DFT results

| Crystal | Space group | System | experimental value | Method | Remark | Result |
|---|---|---|---|---|---|---|
| GeSnSTe | Amm2 | sheet, 3 layers | - | rev-vdW-DF2 | doubtful | work function 4.56 eV |
| β-MgCl2 | P-3m1 | - | MgCl2 (R-3m): band gap 9.2 eV | r²SCAN+rVV10 | - | theoretical band gap 6.35 eV |
| (100)-oriented B2AlN3 surface | I-4m2 | 6.8 Å film | - | PBE | - | ionization energy 5.41 eV |
| (100)-oriented Pd2GaSb surface | Pmn2_1 | 3.7 Å film | - | PBEsol | - | surface energy 1.07 J/m2 |
| (100)-oriented ordered Ga0.5Al0.5 surface | Aem2 | 4.6 Å film | - | PBE | - | work function 4.36 eV |
| alpha-cristobalite GeO2 | P41212 | (001) surface, 7.2 Å film | bulk GeO2 (rutile, P42/mnm): band gap 4.68 eV (10 K, optical absorption) | PBEsol | - | theoretical smallest direct gap 2.031 eV |
| Sn4S4SeTe3 | R3m | neutral Sn-on-Te antisite, 24-atom cell | - | PBEsol | - | mean outward shift of the defect site's first shell of neighbours 0.005 Å; largest shift of a host atom 0.213 Å |
| InGa2As3 | Imm2 | - | - | HSE03 | - | theoretical smallest direct gap 0.728 eV |
| (11-20)-oriented AuSbTe2 surface | R3m | 4.2 Å film | - | PBE | - | ionization energy 3.67 eV |
| In3Ga3Se2STe3 | - | sheet | - | PBEsol | - | mean distance to the nearest neighbour 2.578 Å; height between the outermost atoms 5.260 Å; lattice constant a 6.892 Å; mean distance from Se to its 3 nearest neighbours 2.557 Å; mean distance from S to its 3 nearest neighbours 2.425 Å |
| YCBr | - | nanosheet | - | PBEsol | - | work function 4.57 eV |
| RbSbF6 | R-3 | - | - | HSE06@PBE | - | theoretical widest gap near the Fermi level 7.485 eV; theoretical gap between filled and empty levels 7.485 eV |
| VReSi4 | C2/m | (100) surface, 15.3 Å film | - | PBEsol | - | surface energy 2.69 J/m2 |
| TaMo | Cmmm | Nb(Mo), 6.25% Nb | - | PBEsol | - | lattice constant a 3.204 Å; lattice constant b 4.615 Å; lattice constant c 4.448 Å; mean distance from the doped site to its 8 nearest neighbours 2.800 Å; change in volume per atom 0.480 % |
| ordered Zn0.75Cd0.25S0.5Se0.5 | Fmm2 | - | - | PBE | - | mean electron effective mass 0.11 m_e |
| HfNbAl6 | C2/m | - | - | PBEsol | - | density of states within about 0.4 eV of the Fermi level 0.275 states/eV per atom |
| ZnZrO3 | C2/m | - | - | r²SCAN+D3(BJ) | - | volume 13.2 Å³/atom |
| Fe3O4 | Fd-3m | - | ordered moment 3.82 μB (single crystal, for Fe, 298 K, A (tetrahedral) site, 1.2% Ti, room temperature uncertain) | r2SCAN | not the ground state | density of states within about 0.4 eV of the Fermi level 1.088 states/eV per atom; spin polarisation near the Fermi level 2.45 %; largest spin moment on one atom 3.747 μB |
| LaSn2Pb | P4/mmm | - | - | PET-OMat-S (machine-learned potential) | - | volume 28.9 Å³/atom |
| Co2ZrSi2 | I4/mmm | - | - | PBEsol | - | lattice constant a 3.705 Å; lattice constant c 9.581 Å; density 6.698 g/cm³; mean distance to the nearest neighbour 2.350 Å; shortest distance between two atoms 2.220 Å |
| InSbNi2O6 | R3 | neutral Sb(In), 40-atom cell | - | PBE | not the ground state | net spin moment of the cell 16 μB; largest spin moment on one atom 1.573 μB |
| InS | P6_3/mmc | nanosheet, 3 layers | bulk InS (orthorhombic, Pnnm): band gap 1.9 eV | r²SCAN+D3(BJ) | - | theoretical band gap 1.66 eV |
| Al2PAs | Pmc21 | - | - | PBEsol | - | static dielectric constant 11.1 |
| ordered MoS1.25Se0.75 | P3m1 | Ta(Mo) (site 3 of 4), 1 in 12 | - | r2SCAN | doubtful: it includes the strain energy of another functional's geometry | substitution energy -0.74 eV |
| (001)-oriented FeCoNi surface | P2/m | 12.2 Å film | - | MACE-MPA-0 (machine-learned potential) | - | surface energy 2.30 J/m2 |
| (001)-oriented NaMnF4 surface | P2_1/c | 5.6 Å film | - | PBE | - | net magnetic moment 0.67 μB/atom |
| Y2GaN3 | R3 | - | - | PBEsol | - | density 5.274 g/cm³; mean distance to the nearest neighbour 2.079 Å; lattice constant a 6.421 Å; lattice constant c 15.32 Å; mean distance from Ga to its 4 nearest neighbours 2.064 Å |
| α-Ti2O3 | - | - | - | PBEsol | doubtful | density of states within about 0.4 eV of the Fermi level 0.466 states/eV per atom |
| (010)-oriented CaV2O6 surface | C2/m | 3.7 Å film | - | PBE | - | mean distance to the nearest neighbour 1.761 Å; distance between the film's outermost nuclei 2.498 Å; shortest distance between two atoms 1.668 Å |
| BiSbSeTe2 | R3m | - | - | PET-MAD-S 1.6+D3(BJ) (machine-learned potential) | without LO-TO splitting | highest zone-center phonon frequency 176 cm-1 |
| (001)-oriented Pt2Al9 surface | P2_1/c | 13.2 Å film | - | PET-OMat-S (machine-learned potential) | - | surface energy 1.25 J/m2 |
| ordered GaSe0.25S0.75 | Cm | nanosheet, 2 layers | - | MACE-MPA-0+D3(BJ) (machine-learned potential) | - | cleavage energy 0.32 J/m2 |